| compound | space group | case | experiment | method | remark | formation enthalpy [eV atom⁻¹] |
|---|---|---|---|---|---|---|
| BiScO3 | R3m | - | - | MACE-MPA-0+D3(BJ) (machine-learned potential) | - | -2.57 |
| SrAl4 | I4/mmm | - | - | PET-OMAD-S (machine-learned potential) | - | -0.21 |
| Hf2CN | P-6m2 | - | - | DFT-LDA | doubtful: it includes the strain energy of another functional's geometry | -1.45 |
| MoWSi2C4 | P3m1 | 2:2 superlattice | - | DFT-LDA | - | 0.29 |
| Ta2PSbS2 | Cm | - | - | DFT (PBE) | - | -0.59 |
| Cd2STe | P3m1 | - | - | DFT (PBE) | - | -0.50 |
| Cd2Hg2S2TeSe | Pm | 1:1 superlattice | - | DFT (PBE) | - | -0.35 |
| MgZnCd2O4 | P-4m2 | 2:2 superlattice | - | DFT (PBEsol) | - | -1.53 |
| La2Te2BrCl | P2_1/c | 2:2 superlattice | - | MACE-MPA-0 (machine-learned potential) | - | -1.97 |
| Pd2GeSi | Pmn2_1 | - | - | r2SCAN meta-GGA | doubtful: it includes the strain energy of another functional's geometry | -0.46 |
| ScBN2 | P3m1 | - | - | DFT (PBE) | doubtful: it includes the strain energy of another functional's geometry | -0.90 |
| TaVCo6 | Cmmm | 1:1 superlattice | - | DFT (PBEsol) | - | -0.15 |
| LaCeBr6 | P-6 | - | - | DFT (PBE) | - | -2.04 |
| ZrPtSi2 | Pmn21 | - | - | PET-OMAD-S (machine-learned potential) | - | -0.81 |
| HgZnTeSe | R3m | - | - | PBE+D4 | doubtful: it includes the strain energy of another functional's geometry | -0.26 |
| Mg2Si | Fm-3m | - | formation enthalpy -67 kJ/mol | r2SCAN meta-GGA | - | -0.20 |
| CsAlF4 | I-4m2 | - | - | rSCAN | doubtful: it includes the strain energy of another functional's geometry | -3.55 |
| CrSiMo2N4 | P-3m1 | 2 + 2 superlattice | - | SevenNet-0 (machine-learned potential) | - | -0.31 |
| W2VCrN4 | Pmm2 | 2:2 superlattice | - | PET-OMat-S (machine-learned potential) | - | -0.54 |
| NbWCN | Pmm2 | - | - | r2SCAN meta-GGA | - | -0.76 |
| MgZnSe2 | Pmc2_1 | 3:3 superlattice | - | PET-OMat-S (machine-learned potential) | - | -0.98 |
| Ba2Bi | I4/mmm | - | - | r2SCAN meta-GGA | - | -1.00 |
| Li2Al3Ag3 | Pmmm | 1:1 superlattice | - | r2SCAN meta-GGA | - | -0.17 |
| Sc2GaN3 | Immm | - | - | PET-MAD-S 1.6+D3(BJ) (machine-learned potential) | - | -1.59 |